Calculated properties

Task: estimate the DFT (PBEsol) result for RhFe2Cr (space group I4/mmm) (remark: doubtful).
Answer: lattice parameter along the a axis 3.604 Å, unit-cell edge length c 7.262 Å, density 9.384 g/cm^3 and avg. NN distance r_NN 2.549 Å

Q: What does hybrid DFT (HSE06) give for Cu3GeTe4 (space group I-42m)?
A: The average volume per atom is 26.4 Å³ per atom.

Task: estimate the DFT (PBEsol) result for NaSbV4O12 (space group P-1).
Answer: average volume per atom 14.2 Å³ per atom

Task: estimate the BLYP result for MgHg3SeSTe2 (space group Cm) (remark: doubtful: it includes the strain energy of another functional's geometry).
Answer: enthalpy of formation -0.47 eV/atom

Task: estimate the DFT (PBEsol) result for AlNiTcTi (space group F-43m) (in the TiTcPtAl lattice).
Answer: C44 79.18 GPa, maximum local spin moment 0.000 μB, ν_VRH 0.264, polycrystalline longitudinal sound velocity 6.105 km s⁻¹, transverse wave speed c_T in a polycrystalline solid 3.456 km s⁻¹ and elastic Debye temperature θ_D 472.8 K

Q: What does DFT (PBEsol) give for NiRu5 (space group Cmmm)?
A: The lowest zone-centre optic mode frequency (negative when imaginary) is 143.2 cm-1.

Task: estimate the MACE-MPA-0+D3(BJ) (machine-learned potential) result for CsNa2AsO4 (space group I-42m).
Answer: average volume per atom 16.9 Å³ per atom

Q: What does N12-SX give for TaFeSr2O6 (space group P4/mmm) ((001) plane strained biaxially by +2%)?
A: The maximum local spin moment is 4.145 μB.

Task: estimate the DFT (PBEsol) result for PbHfSiO5 (space group C2/c).
Answer: average volume per atom 13.5 Å³ per atom

Task: estimate the DFT (PBEsol) result for RuIr3O8 (space group Immm) (-2% biaxial strain in the (100) plane).
Answer: average volume per atom 10.2 Å³ per atom

Task: estimate the r²SCANh result for wadsleyite (Mg2SiO4) (space group Imma) (at 5 GPa).
Answer: theoretical lowest direct bandgap 6.685 eV and median ħω of optical transitions 14.80 eV
When Mg2SiO4 (forsterite, Pnma) at ambient pressure is measured, the band gap is 8.7 eV (300 K, normal-incidence specular reflectance).

Task: estimate the DFT (r2SCAN) result for V4CaO10 (space group Pmm2) (ferromagnetic order).
Answer: total magnetic moment per atom 0.13 Bohr magnetons per atom

Q: What does hybrid DFT (HSE06) give for β-Ge3N4 (space group P63/m) (remark: doubtful: two programs disagree under PBEsol)?
A: The direction-averaged hole mass m_h (harmonic mean) is 6.241 m_e.

Task: estimate the BEEF-vdW result for NiCo5Fe2 (space group I4/mmm).
Answer: average volume per atom 11.2 Å³ per atom

Task: estimate the hybrid DFT (HSE06) result for InCrO4 (space group P-3m1) (in the MoInO4 lattice) (remark: doubtful).
Answer: direction-averaged hole mass m_h (harmonic mean) 4.146 m_e

Q: What does DFT (r2SCAN) give for cubic perovskite FeSrO3 (space group Pm-3m) ((111) plane strained biaxially by +1%)?
A: The total magnetic moment per atom is 0.79 Bohr magnetons per atom.
Experimentally, unstrained FeSrO3 (Pm-3m) has a saturation moment per atom of 0.7 μB (in a saturating field, 4 K, pulsed-field magnetization along [111]).

Q: What does DFT (PBEsol) give for BiNbO4 (space group Cmc21) (+2% uniaxial strain along [100], other dimensions held) (remark: doubtful)?
A: The average electron effective mass is 0.78 m_e.

Q: What does DD-r²SCANH give for SnTi2PbO6 (space group Amm2) (ε = -1.5% along [100], all other strain components zero)?
A: The theoretical lowest direct bandgap is 2.858 eV.

Task: estimate the DFT (r2SCAN) result for V3Se4 (space group P-1) (uniaxial [100] strain of +1.5%).
Answer: total magnetic moment per atom 0.00 Bohr magnetons per atom

Task: estimate the SevenNet-0 (machine-learned potential) result for Ga3Cd (space group Cmmm) (uniaxial [010] strain of -2%).
Answer: strain-induced change in total energy 0.030 meV/atom and axial stress under uniaxial loading (tensile positive) -0.020 GPa

Q: What does PET-OMat-S (machine-learned potential) give for ilmenite-type NbLiO3 (space group R-3) (uniaxial [1-100] strain of +1.5%)?
A: The average volume per atom is 11.7 Å³ per atom.
Experimentally, unstrained NbLiO3 (R-3) has a volume of 11.26 Å³/atom (diffraction).

Q: What does DFT (r2SCAN) give for Sn2CuAu2Ni3 (space group Pm) (uniaxial [100] strain of -1.2%)?
A: The maximum first-shell Cu–neighbour separation r_max is 2.992 Å and the average Poisson strain is 0.461 %.

Q: What does BEEF-vdW give for ZnBeCu4Ge2Se6Te2 (space group Pm) ((001) plane strained biaxially by +0.8%)?
A: The strain-induced change in total energy is 0.927 meV/atom and the average in-plane stress (σ_xx + σ_yy)/2 (tensile > 0) is 0.811 GPa.

Task: estimate the PET-OMat-S (machine-learned potential) result for In2Al6As7P (space group P3m1).
Answer: C44 30.87 GPa, ν_VRH 0.261, empirically predicted hardness H_V 5.463 GPa, polycrystalline longitudinal sound velocity 5.293 km s⁻¹, transverse wave speed c_T in a polycrystalline solid 3.009 km s⁻¹ and elastic Debye temperature θ_D 342.4 K